Computed values

According to LDA (VWN)+SOC, 2H-NbS2 (P63/mmc) has a DOS near E_F (about ±0.2 eV) of 0.908 states/eV per atom.

At the PET-OMAD-S (machine-learned potential) level, monoclinic ScInW2N6 (No. 6) shows a polycrystalline shear modulus in the Voigt-Reuss-Hill approximation of 46.32 GPa, an isotropic Young's modulus in the Voigt–Reuss–Hill (VRH) scheme of 123.0 GPa, an ω_max(Γ) of the simulation cell of 952.2 cm^-1, a Poisson's ratio (Hill) of 0.327, a longitudinal wave velocity of the polycrystalline aggregate of 4.992 km/s and an aggregate shear-wave velocity V_S of 2.531 km/s.

At the HSE06+D3(BJ) level, triclinic In3GaTe4I4 (No. 1) shows a bulk modulus K of 19 GPa.

At the RPA@r²SCAN level, rhombohedral AuCNS (No. 160) shows a formation energy per atom of 0.53 eV/atom.

According to HSE06, monoclinic ordered InP0.4As0.6 (No. 8) has a mean atomic volume of 27.3 Å³ per atom.

According to HSE06, hexagonal ordered Hf0.5Ti0.5B2 (No. 191) (1 + 1 superlattice) has a mean atomic volume of 9.1 Å³ per atom.

At the PBEsol level, Sc2GaAlN4 (P2/m) (-1% uniaxial strain along [100]) shows a mean atomic volume of 10.0 Å³ per atom.

According to mBEEF, hexagonal Ta3In (No. 194) has a mean atomic volume of 18.3 Å³ per atom.

According to r²SCAN+D3(BJ), trigonal InSiTe3 (No. 162) has a computed bandgap energy of 0.67 eV.

According to HSE06, AgHg2BS4 (I-4) (on the lattice of AgHg2BSe4) has a computed bandgap energy of 0.82 eV.

According to r²SCAN+D3(BJ)-ATM, La4S2TeSeH4 (C2/m) (+2.4% biaxial strain in the (001) plane) (remark: without LO-TO splitting) has a highest optical phonon frequency at Γ of 1074 cm^-1.

According to PBEsol, hexagonal TaNb3C2N2 (No. 187) has a lowest zone-center optical phonon frequency (negative if imaginary) of 100.2 cm^-1, a phonon-limited basal-plane resistivity at 300 K of 32.34 micro-ohm cm, a c-axis resistivity due to electron-phonon scattering at 300 K of 31.34 micro-ohm cm, a total EPC strength λ of 0.600 and a mean free path l_e of conduction electrons at 300 K of 4.242 nm.

At the r²SCAN+rVV10 level, trigonal ZrSn3S7Se (No. 156) (remark: without LO-TO splitting) shows a highest optical phonon frequency at Γ of 356 cm^-1.

At the PET-OMat-S (machine-learned potential) level, trigonal Ti6N (No. 162) (+1% biaxial strain in the (0001) plane) shows a lowest zone-center optical phonon frequency (negative if imaginary) of 164.6 cm^-1.

According to r2SCAN, trigonal CdBe7S5Se3 (No. 156) (+1.5% biaxial strain in the (0001) plane) has a unit cell dimension a of 3.644 Å, a cell length c of 23.73 Å, a mass density of 3.485 g/cm³, an average nearest-neighbour interatomic distance of 2.169 Å, a distance from beryllium to the closest atom in its first coordination shell of 2.084 Å and a longest Be–X distance (X = first-shell neighbor) of 2.243 Å.

At the HSE06 level, NiSi2 (I4/mcm) shows a mean atomic volume of 12.1 Å³ per atom. Measurements on NiSi2 (Fm-3m) find a volume of 13.17 Å³/atom (diffraction).